Nb2C (P-3m1) / DFT (PBEsol) / total magnetic moment per atom 0.0 Bohr magnetons per atom
ZrPdPb (F-43m) / DFT (r2SCAN) / calculated band-gap energy 0.0 eV
Mg2WO5 (Cmcm) / HSEsol / atomic volume 12 A^3/atom
ScAl5N5 (P3m1) / DFT (r2SCAN) / D_calc 3.31 g cm⁻³ / signed distance to the hull of all other phases (positive above) 70 meV per atom / E_coh 5.71 eV/atom / electronic density of states at the Fermi level N(E_F) 0.09 per eV per atom
C11b NbSi2, spin-orbit: if heavy / phonons alone in r2SCAN, at 300 K / intrinsic (phonon-limited) resistivity ρ at 300 K 11.80 uOhm cm / conduction-electron mean free path at 300 K calculated with r2SCAN plus any correction for spin-orbit interaction 11.5 nm [experiment: NbSi2 (P6222): resistivity = 50 μΩ cm]
MgSb2 (I4122), (211) face / r2SCAN+rVV10 (remark: may be polar) / surface energy per unit area 0.6 J/m^2
Ag4Co3IrO8 (R-3m), temperature: 300, grain: 50 / Boltzmann equation in PET-MAD, on a structure that the potential relaxed and DFT didn't / isotropic average of the lattice thermal conductivity κ_l at 300 K from MLP-based BTE calculations 24.29 W/m·K / largest eigenvalue of the κ_l tensor at 300 K (MLIP + BTE) 25.69 W/m·K / MLIP-BTE phonon thermal conductivity at 300 K, minimised over all directions 21.51 W/m·K / κ_L,max/κ_L,min at 300 K (MLIP, BTE) 1.19 / average isotopically pure lattice thermal conductivity at 300 K (BTE, machine-learning potential) 24.80 W/m·K / mean ratio of phonon linewidth to phonon frequency at 300 K from the Boltzmann equation with MLIP force constants 0.56 %
SnS (P213), temperature: 300, bands: hse06, carriers: holes, doping: 19 / r2SCAN's bands fitted to HSE06's (with spin-orbit coupling) / electronic band gap used (HSE06 hybrid functional, spin-orbit effects included) 1.98 eV
NaGa2ON (R3m), temperature: 300 / Boltzmann equation in PET-MAD, on a structure that the potential relaxed and DFT didn't / ratio of coherences' conductivity κ_C to total lattice thermal conductivity at 300 K (Boltzmann equation, machine-learned force field) 2.17 % / four-phonon scattering rate normalized to the total rate for heat-carrying phonons at 300 K (BTE with MLP force constants) 10.1 % / phonon mean free path at which the normalized cumulative κ_L reaches 0.5 (BTE with an MLFF, T = 300 K) 14.1 nm / lattice contribution to the a-axis thermal conductivity at 300 K (MLFF + BTE) 9.13 W/m·K / b-axis lattice thermal conductivity at 300 K (machine-learned interatomic potential, phonon BTE) 9.13 W/m·K / MLIP-based BTE lattice thermal conductivity along c at 300 K 3.16 W/m·K
KVO3 (Pbcm), temperature: 300 / r2SCAN+rVV10 / c-axis phonon thermal conductivity κ_ph at T = 300 K (Boltzmann transport equation, r²SCAN meta-GGA) 2.15 W/m·K
Tl2Ru2O7 (Fd-3m) / DFT (r2SCAN) / atomic volume 12 A^3/atom
Ta3V5O20 (P1) / r2SCAN+U / D_calc 4.13 g cm⁻³ / signed distance to the hull of all other phases (positive above) 19 meV per atom
BeGa2O4 (I-42d) / r2SCANh / ΔE_f -2.3 eV/atom
CaV2O6 (C2/m), temperature: 300 / hybrid DFT (HSE06) / BTE-calculated κ_latt in the direction of easiest heat flow at 300 K (DFT-HSE06) 5.39 W/m·K / average isotopically pure lattice thermal conductivity at 300 K (BTE, HSE06) 3.35 W/m·K / 4ph share of the total scattering rate of heat-carrying phonons at 300 K (HSE06 phonon BTE) 30.7 % / κ-weighted median phonon MFP (HSE06, BTE, 300 K) 3.8 nm / lattice contribution to the a-axis thermal conductivity at 300 K (HSE06 + BTE) 1.93 W/m·K / BTE-calculated LTC along the b axis at 300 K using HSE06 5.39 W/m·K
CoBO3 (R-3c), temperature: 300 / DFT (r2SCAN) / highest principal lattice thermal conductivity (LTC) at 300 K from an r2SCAN phonon BTE calculation 70.56 W/m·K / isotopically pure average lattice thermal conductivity at 300 K (r2SCAN, BTE) 69.15 W/m·K / 4-phonon to total scattering rate ratio for heat-carrying modes (phonon BTE, r2SCAN, 300 K) 2.0 % / phonon MFP at 50% of cumulative κ_L at 300 K from the Boltzmann transport equation with r2SCAN 127.9 nm / phononic thermal conductivity κ_ph parallel to the crystallographic a axis at 300 K from the BTE at the r2SCAN level 70.56 W/m·K / lattice thermal conductivity along the b axis at 300 K (BTE, r2SCAN) 70.56 W/m·K
RaPrCuS3 (Pnma) / hybrid DFT (HSE06) / ω_max(Γ) in HSE06 without LO-TO splitting 300 cm⁻¹ / band strength A of the most intense infrared absorption with the HSE06 hybrid functional 586 km/mol per formula unit / total IR intensity per unit volume (HSE06) 14.94 km/mol per Å³ / HSE06-calculated ratio of the strongest infrared line's strength to the summed strength of all lines 27 %
2H-GaSb / r2SCAN+rVV10 / calculated band-gap energy 0.4 eV [experiment: GaSb (P63mc): band gap = 0.84 eV (nanostructure, monochromated valence EELS onset)]
MgRh2PdBi2 (Cmmm), spin-orbit: if heavy / the bands' velocities (r2SCAN, with PBEsol's spin-orbit correction) / r2SCAN plasma energy including any spin-orbit correction 3.88 eV
GdSiBO5 (P21/c) / DFT (r2SCAN) / B_0 155 GPa
ErZr2TaRu4 (P4/mmm), (201) face / DFT (r2SCAN) / surface energy per unit area 2.3 J/m^2
Ca3Ta2Nb2O8F2 (P21/m) / DFT (r2SCAN) / ΔE_f -3.1 eV/atom
As2Se3 (C2/m) / HSE06+D3 / ΔE_f -0.1 eV/atom [experiment: As2Se3 (P21/c): formation enthalpy = -85.9 kJ/mol (at 298 K, by fluorine combustion calorimetry)]
SrMg2Al2N4 (P4/m) / hybrid DFT (HSE06) (remark: without LO-TO splitting) / highest optical phonon frequency at Γ 825 cm⁻¹
CaSiTeO6 (P312), (0001) surface / DFT (r2SCAN) / valence band maximum below the vacuum level 4.8 eV
BeGaBO4 (I-4) / hybrid DFT (HSE06) / calculated direct gap E_g^dir 6.74 eV / D_calc 4.17 g cm⁻³ / signed distance to the hull of all other phases (positive above) 15 meV per atom
Ti3RuO8 (P2/m) / r2SCAN+U / maximum local moment m_max 1.06 μB / saturation magnetic polarisation J_s 0.00 T / FM stabilisation energy against the most favourable competing order -94 meV per magnetic atom
KBa3Hg2Sb2O12 (Pn-3m) / r2SCAN+rVV10 / total magnetic moment per atom 0.0 Bohr magnetons per atom
Lu2FeCo3 (P4332), (100) surface / DFT (r2SCAN) / surface energy per unit area 1.9 J/m^2
ordered CdSe0.5S0.5 (Pna21), wavelength: 405, thickness: 500, diameter: 20, bias: 1.2, gap: HSE06, bands: semilocal / HSE06, with r2SCAN's spin-orbit correction / calculated bandgap of the photodiode absorber 1.82 eV
Ca2AuP (Fm-3m), (211) face / DFT (r2SCAN) / surface energy per unit area 0.7 J/m^2
Cu2HgSiTe4 (I-42m), temperature: 300 / Boltzmann equation in r2SCAN+rVV10 / average κ_L at 300 K (BTE, r2SCAN) 2.61 W/m·K / smallest eigenvalue of the κ_L tensor at 300 K (r2SCAN-BTE) 2.13 W/m·K / κ_ph anisotropy ratio (max/min, 300 K, r2SCAN-BTE) 1.34 / ⟨Γ/ω⟩ (phonon BTE, r2SCAN, 300 K) 2.14 % / Wigner coherence term as a fraction of the total lattice thermal conductivity at 300 K (r2SCAN, Boltzmann transport) 3.23 %
Sr2MgSnO6 (Fm-3m) / DFT (r2SCAN) / shear modulus G 35 GPa / Young's modulus 97 GPa